First-principles data

DFT (PBEsol) predicts that KCd4La (F-43m) has a crystal density of 6.684 g/cc, an average nearest-neighbor distance of 3.187 Å, an a of 8.544 Å and an avg. NN distance at the K site (16 neighbors) of 3.582 Å.
SCAN predicts that YNbO4 (P-4m2) (at 5 GPa) has a V/N of 11.3 Å³ per atom. As measured, YNbO4 (C2/c) at ambient pressure has a volume of 12.36 Å³/atom (diffraction).
DFT (PBE) gives La2ScAlO6 (P4/mmm) an effective mass of electrons of 0.65 m₀.
DFT (PBE) predicts that Sc2Ni2Sn (P4/mbm) (-0.75% uniaxial strain along [001]) has an average transverse strain of 0.260 %.
rev-vdW-DF2 predicts that trigonal Sn3Si3C4Ge2 (No. 156) ([1-100] axis strained uniaxially by -1%) has an average transverse strain of 0.256 %.
PBEsol+D3 gives rhombohedral PbSnI6 (No. 146) ([11-20] axis strained uniaxially by -2.4%) a mh* (harmonic average over directions) of 1.007 m₀.
PBE0 gives orthorhombic BaSrZr2O6 (No. 25) a theoretical bandgap of 5.52 eV.
DFT (PBEsol) gives cubic Lu2Si2O7 (lutetium pyrosilicate) (No. 227) (fixed Lu2Ti2O7 cell) a wavenumber of the lowest-lying optical phonon at the Brillouin zone centre (negative if imaginary) of -51.04 cm-1, a mean high-frequency relative permittivity of 4.259, a mean long-wavelength refractive index of 2.064 and a linear birefringence (e-ray index minus o-ray index) of 0.000. In experiments on Lu2Si2O7 (C2/m), the refractive index is 1.74 (Ce-doped).
DFT (PBEsol) gives rhombohedral TiNiSi4 (No. 166) ([11-20] axis strained uniaxially by +1%) a unit-cell parameter c of 22.60 Å, a crystal density of 4.179 g/cc, an average nearest-neighbor distance of 2.351 Å, a minimum first-shell coordination distance d_min of Ti of 2.576 Å, a longest Ti bond length in the first coordination shell of 2.735 Å and an average transverse strain of -0.307 %.
DFT (PBEsol) predicts that olivine lithium iron phosphate (+0.5% biaxial strain parallel to (001)) has a longest Li bond length in the first coordination shell of 2.210 Å and a strain perpendicular to the (001) plane of -0.313 %.
MACE-MPA-0 (machine-learned potential) predicts that orthorhombic ordered Zr0.25Ti0.75O2 (No. 21) has a V/N of 12.6 Å³ per atom.
DFT-LDA gives tetragonal BaSe3 (barium triselenide) (No. 113) ([100] axis strained uniaxially by +3%) an energy relative to the unstrained structure of 2.512 meV atom⁻¹ and a longitudinal stress in uniaxial tension (+) or compression (−) of 1.099 GPa.
DFT (PBEsol) gives tetragonal TaSbO5 (No. 107) an effective mass of electrons of 0.98 m₀.
DFT-LDA predicts that orthorhombic BiVN2F2 (No. 65) has a V/N of 13.2 Å³ per atom.
DFT (PBEsol) gives Mo4GaSe8 (F-43m) (+0.8% biaxial strain in the (001) plane) (remark: doubtful: the smearing may have much effect on the result) a magnetic moment of 0.06 μB per atom.
rev-vdW-DF2 gives orthorhombic ordered W0.25Mo0.75Te2 (No. 25) an a of 3.535 Å, a length of lattice vector b of 14.07 Å, a unit-cell parameter c of 6.124 Å, a crystal density of 8.136 g/cc, an average nearest-neighbor distance of 2.732 Å and a minimum first-shell coordination distance d_min of Mo of 2.731 Å.
DFT (PBE) predicts that willemite-II silicon nitride (No. 220) has a bulk modulus K of 252 GPa. In the lab, Si3N4 (β, P63/m) shows a bulk modulus of 234 GPa (ceramic, hot-pressed, textured).
DFT (PBEsol) predicts that HfTiGe2 (P21/m) (on the lattice of HfTiSi2) has a density of states N(E) averaged over approximately EF ± 0.2 eV of 0.237 states/eV per atom.
SevenNet-l3i5 (machine-learned potential) gives rhombohedral YGa2AlN4 (No. 160) a wavenumber of the lowest-lying optical phonon at the Brillouin zone centre (negative if imaginary) of 43.20 cm-1.
DFT (PBEsol) gives Ag2Li3F5 (I4/mmm) (at 6 GPa) a relative volume change of -6.839 %.
revPBE+D3(BJ) predicts that Sr2BN2Br (R-3m) (-2% biaxial strain in the (0001) plane) has an energy relative to the unstrained structure of 5.055 meV atom⁻¹ and an average in-plane stress (σxx + σyy)/2 (tensile > 0) of -1.935 GPa.
r2SCAN meta-GGA predicts that orthorhombic Rb2SnAs2 (No. 72) (fixed Cs2SnAs2 cell) has a theoretical minimum direct energy gap of 1.135 eV.
rVV10 predicts that tetragonal AuGaO2 (No. 123) (remark: doubtful: the average over energy may be far from the value at the Fermi level itself, and can even change the other way) has a density of states N(E) averaged over approximately EF ± 0.2 eV of 0.568 states/eV per atom.
MACE-MPA-0 (machine-learned potential) predicts that B1 indium monoselenide has a bulk modulus K of 34 GPa. Measurements on it find a bulk modulus of 51.2 GPa (rock-salt, high-pressure phase, equation of state extrapolated to zero pressure, powder XRD).